Computed values

crystal & space group & case & method & remark & E$_{vac}$ − E$_{VBM}$ [eV] & expt. \\
\hline
K3Mo2O7Br & P63/mmc & (0001) surface & r²SCAN+rVV10 & - & 5.43 & - \\
Li$_5$GeP$_3$ & #44 & (010) face & r2SCAN meta-GGA & - & 3.85 & - \\
Cu$_2$VTe$_2$ & #164 & (0001) face & r²SCAN+rVV10 & - & 4.43 & - \\
CaBi$_2$O$_4$ & #166 & (0001) face & r²SCAN+rVV10 & - & 4.72 & - \\
nickel stannate & #161 & (11$\bar{2}$0) face & r²SCAN+U & - & 6.83 & - \\
Tl$_3$VSe$_4$ & #62 & (010) face & r2SCAN meta-GGA & - & 5.34 & - \\
thallium metaphosphate & #114 & (001) face & r2SCAN meta-GGA & - & 6.56 & - \\
NaLi2ErO3 & P21/c & (100) surface & r2SCAN meta-GGA & 4f levels left out & 4.12 & - \\
MgPtTeO$_6$ & #163 & (0001) face & r2SCAN meta-GGA & - & 7.86 & - \\
MgSi$_{10}$C$_{10}$ & #160 & (11$\bar{2}$0) face & r2SCAN meta-GGA & - & 5.34 & - \\
CsDyCdTe3 & Cmcm & (010) surface & r²SCAN+rVV10 & 4f levels left out & 2.86 & - \\
CsHgF$_4$ & #15 & (111) face & r²SCAN+rVV10 & - & 7.38 & - \\
Cs$_4$CdZnSn$_2$ & #84 & (001) face & r²SCAN+rVV10 & - & 1.68 & - \\
BaSrPH & #14 & (102) face & r²SCAN+rVV10 & - & 2.89 & - \\
Na$_4$Ba$_3$Ge$_2$N$_6$ & #12 & (001) face & r2SCAN meta-GGA & - & 1.36 & - \\
zinc germanium arsenide & #55 & (100) face & r²SCAN+rVV10 & - & 4.80 & - \\
SrCaMn$_2$Bi$_2$H$_2$ & #51 & (112) face & r2SCAN meta-GGA & - & 3.62 & - \\
Cs$_2$NaFeF$_6$ & #225 & (111) face & r2SCAN meta-GGA & - & 5.05 & - \\
sodium trithiocarbonate & #15 & (10$\bar{2}$) face & r2SCAN meta-GGA & - & 5.07 & - \\
TeSeO$_4$ & #55 & (021) face & r²SCAN+rVV10 & - & 7.56 & - \\
ZnGaON & Pmc21 & (010) surface & r2SCAN meta-GGA & - & 4.77 & - \\
FeF3 & Pm-3m & (110) surface & r²SCAN+U & - & 10.31 & - \\
zinc-blende GaAs & F-43m & (110) surface & r²SCAN+rVV10 & - & 5.16 & ionisation energy 5.56 eV ((110) face) \\
SrZnBiH & #129 & (102) face & r2SCAN meta-GGA & - & 3.43 & - \\
Y3Al3Cr2O12 & Ia-3d & (110) surface & r2SCAN meta-GGA & - & 4.75 & - \\
Na$_2$NiTiO$_4$ & #15 & (20$\bar{1}$) face & r²SCAN+U & - & 4.66 & - \\
LaSiP2F & Pca21 & (110) surface & r2SCAN meta-GGA & - & 4.61 & - \\
ScIn$_3$S$_6$ & #163 & (30$\bar{3}$1) face & r2SCAN meta-GGA & - & 6.56 & - \\
Mo2AsTe4 & P-3m1 & (0001) surface & r²SCAN+rVV10 & - & 4.71 & - \\
MgBe$_7$O$_8$ & #156 & (11$\bar{2}$0) face & r2SCAN meta-GGA & - & 5.45 & - \\
Tl$_2$PdAs$_4$Se$_6$S$_2$ & #2 & (001) face & r²SCAN+rVV10 & - & 5.30 & - \\
Be$_3$SiP$_2$Se$_2$ & #115 & (114) face & r2SCAN meta-GGA & - & 5.97 & - \\